Within r2SCAN, La₄Ge₂N [No. 64] is found to have a volume of 27.7 Å³ per atom.
Within r2SCAN, Zn₈Y [No. 139] is found to have a volume of 16.1 Å³ per atom.
Within r2SCAN, RuMnCrGe [No. 216] is found to have a volume of 13.5 Å³ per atom.
TlRb₂Br₅ [No. 107] was studied in r2SCAN+rVV10, where its volume equals 38.3 Å³ per atom.
Within r2SCAN, Pb₂Pt₂K [No. 12] is found to have a volume of 27.0 Å³ per atom.
Within r2SCAN+rVV10, dichromium trisulfide [No. 166] is found to have a volume of 18.8 Å³ per atom.
Within r2SCAN+rVV10, Rb3CeDy3Se8 [R-3m] is found to have a volume of 32.0 Å³ per atom.
Within r2SCAN+U, PtZnCuO₄ [No. 74] is found to have a volume of 11.1 Å³ per atom.
Within r2SCAN, CaCu5-type Pt₅Nd is found to have a volume of 18.4 Å³ per atom. Experimentally, Pt5Nd (P6/mmm) has a volume of 18.12 Å³/atom (diffraction).
BiCdSb [No. 2] was studied in r2SCAN+rVV10, where its volume equals 29.6 Å³ per atom.
Ca3Co2Ga9 [Immm] was studied in r2SCAN, where its volume equals 17.8 Å³ per atom.
Within r2SCAN, Au₃Pd₂ [No. 63] is found to have a volume of 16.5 Å³ per atom.
Within r2SCAN, GdB2 [P6/mmm] is found to have a volume of 12.4 Å³ per atom.
Within r2SCAN, Li₆NClF₂ [No. 12] is found to have a volume of 12.8 Å³ per atom.
Within r2SCAN, TaHfCAs [No. 186] is found to have a volume of 14.9 Å³ per atom.
Ti4Ru3Pt [Pmmm] was studied in r2SCAN, where its volume equals 14.7 Å³ per atom.
La₂RaF₈ [No. 12] was studied in r2SCAN, where its volume equals 16.5 Å³ per atom.
U₃AgK₃S₈ [No. 166] was studied in r2SCAN+rVV10, where its volume equals 26.9 Å³ per atom.
Sr5PbP2 [I4/mcm] was studied in r2SCAN+rVV10, where its volume equals 32.8 Å³ per atom.
Within r2SCAN+U, VRa₃O₅ [No. 140] is found to have a volume of 18.9 Å³ per atom.
PaPb₂Na₃Se₆ [No. 12] was studied in r2SCAN+rVV10, where its volume equals 26.9 Å³ per atom.
Within r2SCAN, CmTeF [No. 129] is found to have a volume of 22.1 Å³ per atom.
calcium hexaborate [No. 14] was studied in r2SCAN, where its volume equals 10.2 Å³ per atom.
BaSr4Ca5 [P4/mmm] was studied in r2SCAN, where its volume equals 50.5 Å³ per atom.